Calculated properties

- orthorhombic K$_{2}$Au$_{3}$ in Immm: r2SCAN+rVV10 calculated energy gap 0.00 eV
- rhombohedral Hg$_{3}$B$_{2}$F$_{7}$ in R$\bar{3}$m: r2SCAN+rVV10 calculated energy gap 0.00 eV
- AgCdAl8 in P4mm: DFT-r2SCAN calculated energy gap 0.00 eV
- orthorhombic MgHfZr in Cmcm: DFT-r2SCAN calculated energy gap 0.00 eV
- Y2PdSi3 in P6/mmm: DFT-r2SCAN calculated energy gap 0.00 eV
- orthorhombic silicon disulfide: vdW-DF-cx calculated energy gap 2.65 eV
- rhombohedral Tl$_{4}$CaO$_{3}$ in R$\bar{3}$m: DFT-HSE06 calculated energy gap 1.38 eV
- triclinic TiNbO$_{3}$N in P$\bar{1}$: DD-r2SCANH with spin-orbit coupling calculated energy gap 2.99 eV
- Ba2YNbO6 in Fm-3m: GW (G0W0 from r2SCAN) calculated energy gap 4.90 eV [lab value: band gap 3.8 eV (powder, diffuse reflectance)]
- Mg2ScTaO6 in R-3: DFT-HSE06 calculated energy gap 6.19 eV
- monoclinic ordered CsSnBr$_{0.5}$Cl$_{2.5}$ in P2$_{1}$/c: DFT-HSE06 calculated energy gap 3.26 eV
- rhombohedral KLa$_{2}$CuTeS$_{3}$ in R3m: DFT-HSE06 calculated energy gap 1.89 eV
- tetragonal LiGa$_{2}$Al in P4/mmm: DFT-r2SCAN calculated energy gap 0.00 eV
- defect chalcopyrite CdIn2Se4 in I-4: DFT-HSE06 calculated energy gap 1.86 eV [lab value: band gap 1.3 eV (β, indirect, absorption edge)]
- tetragonal CdSnSiSe$_{4}$ in I$\bar{4}$: r2SCAN+rVV10 calculated energy gap 1.24 eV
- LiBH4 in F-43m: rev-vdW-DF2 calculated energy gap 6.40 eV
- orthorhombic Y$_{3}$Co$_{3}$Ga$_{8}$ in Immm: DFT-r2SCAN calculated energy gap 0.00 eV
- orthorhombic LiSrTa$_{2}$O$_{6}$(OH) in Ama2: DFT-HSE06 calculated energy gap 3.87 eV
- CsTlCO3 in P3m1: DFT-r2SCAN calculated energy gap 1.63 eV
- triclinic calcium triphosphide in P$\bar{1}$: r2SCAN+rVV10 calculated energy gap 0.00 eV
- orthorhombic ScInOBr$_{2}$ in Cmcm: DFT-HSE06 calculated energy gap 2.79 eV
- cubic LiAu$_{2}$Sn in Fm$\bar{3}$m: DFT-r2SCAN calculated energy gap 0.00 eV
- rhombohedral LiMg$_{2}$In$_{2}$ in R$\bar{3}$m, spin-paired calculation: DFT-r2SCAN calculated energy gap 0.00 eV
- LiAl3 in P4/mmm: DFT-r2SCAN calculated energy gap 0.00 eV
- orthorhombic CsLi(N$_{3}$)(OH) in Pnma: DFT-r2SCAN calculated energy gap 4.51 eV
- cubic ordered Na$_{1.5}$Li$_{1.5}$AlF$_{6}$ in Ia$\bar{3}$d: DFT-r2SCAN calculated energy gap 8.30 eV
- In2SiF6 in P-3m1: DFT-HSE06 calculated energy gap 4.71 eV
- Ba3Sc2WO9 in P-3m1: DFT-HSE06 calculated energy gap 3.84 eV
- trigonal YbZn$_{2}$P$_{2}$ in P$\bar{3}$m1: DFT-HSE06 calculated energy gap 0.75 eV
- AgWO3(OH)·H2O in P21: DFT-HSE06 calculated energy gap 3.18 eV
- tetragonal CaCuN in P4/mmm: DFT-HSE06 calculated energy gap 0.50 eV
- rhombohedral AuSiSb in R3m: G0W0 with spin-orbit coupling calculated energy gap 1.01 eV